First-principles data

Compound  Symmetry  System  Theory  Remark  Result  expt.
monoclinic YNbO₄  -  -  PBEsol  -  calculated smallest direct gap 3.724 eV  band gap = 4.55 eV (monoclinic fergusonite, powder, UV-vis diffuse reflectance)
HfWO5  Pm  -  r²SCAN+rVV10  doubtful: the average over energy may be far from the value at the Fermi level itself, and can even change the other way  density of states within about 0.4 eV of the Fermi level 0.004 states/eV per atom  -
δ′-Ti₂N  -  (001) surface, 8.9 Å film  LDA  -  density of states within about 0.2 eV of the Fermi level 0.547 states/eV per atom  -
trigonal In₂GaAs₂Sb  P3m1, trigonal  neutral In vacancy (site 4 of 4), 36-atom cell  PBE+D3  doubtful  net spin moment of the cell 0.333 μB; largest spin moment on one atom 0.136 μB  -
Hg4Se3S  P-43m  -  PET-MAD-S 1.6 (machine-learned potential)  -  shear modulus (Hill average) 13.11 GPa; Young's modulus (Hill average) 36.07 GPa; energy of mixing from HgSe and HgS in the F-43m structure 3.530 meV/atom; Poisson's ratio (Hill average) 0.375; longitudinal speed of sound in a polycrystal 2.921 km/s; transverse speed of sound in a polycrystal 1.304 km/s  -
rhombohedral Rb₂O₆IBr  R3m, rhombohedral  substitutional N impurity at the O site (next to 1 I), 16.7% N  HSEsol  -  calculated gap between filled and empty levels 2.053 eV; net spin moment of the cell 1 μB; largest spin moment on one atom 0.583 μB  -
Pt2Al9  P21/c  (001) surface, 8.8 Å film  PBEsol  -  surface energy 1.4 J/m2  -
orthorhombic Si₃Ge  Imm2, orthorhombic  (010) surface, 6.4 Å film, hydrogen-capped  HSE06@PBE  -  electron affinity 3.5 eV  -